First-principles data

triclinic CaAsSe3 (P1), substitutional chlorine impurity at the selenium site (ClSe) (site 4 of 6), 1 in 18 | DFT-r2SCAN | lattice constant a 5.929 Å | lattice constant b 6.008 Å | lattice constant c 8.199 Å | change in volume per atom -0.166 %
hexagonal Zr2V3Ru (P63/mmc), substitutional titanium impurity at the zirconium site (Ti_Zr), 1 in 12 | DFT-r2SCAN | lattice constant a 5.265 Å | lattice constant c 8.166 Å | mean distance from the doped site to its 16 nearest neighbours 3.040 Å | change in volume per atom -0.838 %
cubic perovskite BaNbO3 (Pm-3m), substitutional calcium impurity at the barium site (CaBa), 1 in 8 | DFT-PBEsol | lattice constant a 4.062 Å | mean distance from the doped site to its 12 nearest neighbours 2.832 Å | change in volume per atom -0.803 %
cubic Hf6Al2N (Fm-3m) | DFT-r2SCAN | lattice constant a 8.740 Å | density 11.33 g/cm³ | mean distance to the nearest neighbour 2.421 Å | shortest distance between two atoms 2.230 Å
2H-NbSe2 (P63/mmc), Cu substituting for Nb, 1 in 8 | r²SCAN+D3(BJ) | lattice constant a 3.440 Å | lattice constant c 12.96 Å | mean distance from the doped site to its 6 nearest neighbours 2.622 Å | change in volume per atom -0.564 %
triclinic Sc6GeAs2Te3 (P-1) | DFT-r2SCAN | lattice constant a 3.992 Å | lattice constant b 8.117 Å | lattice constant c 9.047 Å
cubic HfFeCoGa (F-43m) | DFT-r2SCAN | lattice constant a 5.958 Å
triclinic MgNiZn11 (P-1), substitutional gallium impurity at the zinc site (GaZn) (next to 10 Zn), 1 in 22 | DFT-r2SCAN | lattice constant a 5.037 Å | lattice constant b 6.797 Å | lattice constant c 6.504 Å | mean distance from the doped site to its 10 nearest neighbours 2.619 Å | change in volume per atom 0.674 %
rhombohedral IrCo (R3m), substitutional iron impurity at the cobalt site (FeCo) (site 4 of 4), 6.25% Fe | DFT-PBEsol (remark: not the ground state) | lattice constant a 2.634 Å | lattice constant c 49.94 Å | mean distance from the doped site to its 12 nearest neighbours 2.607 Å | change in volume per atom 0.195 %
Hf4BC3 (Pm-3m) | DFT-r2SCAN | lattice constant a 4.676 Å
Fe7Ni3, (100) film, about 13 Å thick ({110} on the underlying cubic axes) | DFT-PBEsol | lattice constant a 3.452 Å | lattice constant b 4.980 Å | mean distance to the nearest neighbour 2.434 Å | height between the outermost atoms 11.31 Å
monoclinic CdHg3ZnS5 (Cm), substitutional silver impurity at the mercury site (AgHg) (site 3 of 3), 1 in 9 | DFT-r2SCAN | lattice constant a 7.055 Å | lattice constant b 4.074 Å | lattice constant c 17.06 Å | mean distance from the doped site to its 4 nearest neighbours 2.500 Å | change in volume per atom -1.098 %
WCrO4 (Cmmm), Bi substituting for W, 1 in 4 | DFT-r2SCAN (remark: not the ground state) | lattice constant a 6.524 Å | lattice constant b 6.585 Å | lattice constant c 3.115 Å | mean distance from the doped site to its 6 nearest neighbours 2.240 Å | change in volume per atom 6.130 %
tetragonal LaAuGa2Al4 (P4/mmm) | DFT-r2SCAN | lattice constant a 4.365 Å | lattice constant c 8.143 Å
brownmillerite-type dicalcium aluminate | DFT-r2SCAN | lattice constant a 14.37 Å | lattice constant b 5.404 Å | lattice constant c 5.228 Å [expt.: a = 14.469 Å (powder, Rietveld refinement, on the paper's own axes)]
orthorhombic CeRu2CP (Cmcm) | DFT-PBEsol | lattice constant a 3.819 Å | lattice constant b 10.96 Å | lattice constant c 7.002 Å | density 8.736 g/cm³ | mean distance to the nearest neighbour 2.137 Å | mean distance from Ce to its 4 nearest neighbours 2.646 Å [expt.: a = 3.89 Å (on the paper's own axes)]
orthorhombic BaInAs (Pnma), substitutional phosphorus impurity at the arsenic site (PAs), 12.5% P | DFT-r2SCAN | lattice constant a 7.905 Å | lattice constant b 5.069 Å | lattice constant c 9.586 Å | mean distance from the doped site to its 2 nearest neighbours 2.688 Å | change in volume per atom -0.785 %
Ag5ZnP (P4/mmm) | DFT-r2SCAN | lattice constant a 4.273 Å | lattice constant c 6.701 Å | density 8.625 g/cm³ | mean distance to the nearest neighbour 2.672 Å | mean distance from P to its 8 nearest neighbours 2.610 Å
orthorhombic Co13Ni3 (Amm2) | DFT-r2SCAN | lattice constant a 4.932 Å | lattice constant b 8.015 Å | lattice constant c 8.594 Å
trigonal TaMoSe2Te2 (P3m1) | rVV10 | lattice constant a 3.546 Å | lattice constant c 27.20 Å
orthorhombic MgLaZn2In (F222) | DFT-r2SCAN | lattice constant a 6.286 Å | lattice constant b 11.35 Å | lattice constant c 18.95 Å | density 6.024 g/cm³ | mean distance to the nearest neighbour 2.739 Å | mean distance from La to its 16 nearest neighbours 3.492 Å
rhombohedral hexalithium uranate (Li6UO6) (R-3m) | DFT-HSE06 | lattice constant a 8.342 Å | lattice constant c 7.338 Å | density 4.231 g/cm³ | mean distance to the nearest neighbour 1.949 Å | shortest distance between two atoms 1.939 Å [expt.: a = 8.338, c = 7.352 Å (diffraction)]
tetragonal Sc4ZrPd5 (P4/mmm), substitutional magnesium impurity at the scandium site (MgSc) (site 2 of 2), 12.5% Mg | DFT-r2SCAN | lattice constant a 3.279 Å | lattice constant c 16.55 Å | mean distance from the doped site to its 8 nearest neighbours 2.831 Å | change in volume per atom -1.273 %
paramontroseite VO2 (Pnma) | DFT-PBEsol | lattice constant a 9.261 Å | lattice constant b 2.811 Å | lattice constant c 4.801 Å [expt.: a = 9.39, b = 2.93, c = 4.89 Å (diffraction, on the paper's own axes)]